Simulation summary

Q: What does MS-B86bl give for MoSeTe (P6<sub>3</sub>mc) (remark: doubtful: it includes the strain energy of another functional's geometry)?
A: The energy of formation is -0.2 eV per atom.

Task: estimate the MS1 result for indium orthovanadate (I4<sub>1</sub>/a).
Answer: energy of formation -2.1 eV per atom

Task: estimate the rVV10 result for BiInSb<sub>2</sub>Se<sub>6</sub> (Imm2) (remark: doubtful: it includes the strain energy of another functional's geometry).
Answer: energy of formation -0.2 eV per atom

Task: estimate the hybrid DFT (HSE06) result for the Mg-Co-Al compound MgCo<sub>3</sub>Al<sub>2</sub> (P4/mmm) (remark: doubtful: it includes the strain energy of another functional's geometry).
Answer: energy of formation -0.2 eV per atom

Task: estimate the DFT (PBEsol) result for ordered MgGe<sub>0.5</sub>Si<sub>0.5</sub> (Amm2).
Answer: energy of formation -0.1 eV per atom

Q: What does AM05 give for MgZnZrTiN4 (P2/m) (remark: doubtful: it includes the strain energy of another functional's geometry)?
A: The energy of formation is -1.1 eV per atom.

Task: estimate the hybrid DFT (HSE06) result for molybdenum tungsten hydride (MoW<sub>2</sub>H<sub>3</sub>) (Cmcm).
Answer: energy of formation 0.1 eV per atom

Q: What does r2SCAN+D3(BJ)-ATM give for gold zinc tin telluride (Au<sub>2</sub>ZnSnTe<sub>4</sub>) (I-42m)?
A: The energy of formation is -0.2 eV per atom.

Q: What does PET-OMAD-S (machine-learned potential) give for the Zr-Ru-Al compound Zr<sub>2</sub>RuAl<sub>3</sub> (R-3m)?
A: The energy of formation is -0.6 eV per atom.

Task: estimate the r2SCAN+SOC result for CSiTaTi (Pmm2) (remark: doubtful: it includes the strain energy of another functional's geometry).
Answer: energy of formation -0.3 eV per atom

Task: estimate the DFT-LDA result for ordered Ba<sub>0.5</sub>Sr<sub>0.25</sub>Ca<sub>0.25</sub> (Cmmm).
Answer: energy of formation 0.0 eV per atom

Q: What does DFT (r2SCAN) give for the V-Mo compound VMo (P4/nmm) (2:2 superlattice)?
A: The energy of formation is -0.1 eV per atom.

Task: estimate the DFT (PBEsol) result for WMoRu4Cu2 (Amm2).
Answer: energy of formation 0.1 eV per atom

Q: What does PET-OMat-S (machine-learned potential) give for GeInN<sub>2</sub>V<sub>4</sub> (P-6m2)?
A: The energy of formation is -0.7 eV per atom.

Q: What does hybrid DFT (HSE06) give for tungsten indium gallium oxide (W<sub>2</sub>InGaO<sub>8</sub>) (Imm2) (remark: doubtful: the run may have ended in a false, metastable or unconverged electronic or spin state)?
A: The energy of formation is -1.8 eV per atom.

Q: What does DFT (PBEsol) give for C<sub>2</sub>O<sub>2</sub>RbS<sub>4</sub>Sc (P-1)?
A: The energy of formation is -1.0 eV per atom.

Task: estimate the MACE-MPA-0 (machine-learned potential) result for the Hf-Rh-Co compound HfRh<sub>2</sub>Co (P4/mmm).
Answer: energy of formation -0.6 eV per atom

Task: estimate the DFT (PBEsol) result for the Ru-Ga-Al compound RuGa<sub>2</sub>Al<sub>6</sub> (P-62m).
Answer: energy of formation -0.2 eV per atom

Q: What does MACE-MPA-0 (machine-learned potential) give for the Ti-Ni-Ga compound Ti<sub>2</sub>NiGa (P4/mmm)?
A: The energy of formation is -0.4 eV per atom.

Task: estimate the PET-OMat-S (machine-learned potential) result for sodium cadmium chloride (Na<sub>2</sub>CdCl<sub>4</sub>) (Cmmm).
Answer: energy of formation -1.7 eV per atom

Task: estimate the DFT (r2SCAN) result for the Ca-Zn-Al-Sn compound Ca<sub>3</sub>ZnAl<sub>3</sub>Sn<sub>2</sub> (P-62m).
Answer: energy of formation -0.5 eV per atom

Task: estimate the MS2 result for the Cu-Rh compound CuRh<sub>3</sub> (P4/mmm) (remark: doubtful: it includes the strain energy of another functional's geometry).
Answer: energy of formation 0.0 eV per atom

Task: estimate the hybrid DFT (HSE06) result for FIOPb<sub>2</sub> (Cmme).
Answer: energy of formation -1.5 eV per atom

Task: estimate the DFT-LDA result for yttrium gallium nitride (YGaN<sub>2</sub>) (P-4m2).
Answer: energy of formation -1.1 eV per atom

Q: What does DFT-LDA give for the Mg-Rh-Al compound Mg<sub>2</sub>RhAl<sub>3</sub> (R-3m)?
A: The energy of formation is -0.4 eV per atom.

Task: estimate the mBEEF result for Ga<sub>2</sub>SbSe (R-3m).
Answer: energy of formation -0.1 eV per atom

Task: estimate the DFT (r2SCAN) result for Pt2Si (P4/nmm).
Answer: energy of formation -0.6 eV per atom
Experiment gives Pt2Si (I4/mmm) a formation enthalpy of -190 kJ/mol, or -0.64 eV/atom (298.15 K, calorimetry).

Task: estimate the r2SCAN+D4 result for Fr2KSbH2F4 (I4/mmm).
Answer: energy of formation -1.8 eV per atom

Q: What does DFT-LDA give for As<sub>2</sub>BiGa<sub>4</sub>P (I-4)?
A: The energy of formation is -0.2 eV per atom.

Q: What does SevenNet-0 (machine-learned potential) give for the Hf-Nb-Mo compound HfNb<sub>4</sub>Mo (Amm2)?
A: The energy of formation is 0.0 eV per atom.

Task: estimate the PET-MAD-S 1.6 (machine-learned potential) result for Cl<sub>4</sub>K<sub>2</sub>Te (I4/mmm).
Answer: energy of formation -1.6 eV per atom

Task: estimate the r2SCAN+D3(BJ) result for rhodium scandium bromide (RhScBr<sub>6</sub>) (C2).
Answer: energy of formation -1.5 eV per atom